Computed values

| Crystal | Space group | Theory | Remark | Result | expt. |
|---|---|---|---|---|---|
| Mg2Si | Fm-3m | r2SCANh | - | θD 604 K | Debye temperature 578 K (from elastic constants, from measured elastic constants) |
| CsErSe₃Zn | Cmcm | optB88-vdW | 4f levels left out | calculated minimum direct energy gap 2.11 eV | optical gap 2.56 eV (for the face normal to the 10.9 Å axis, at an unstated temperature, by optical absorption, on a single crystal) |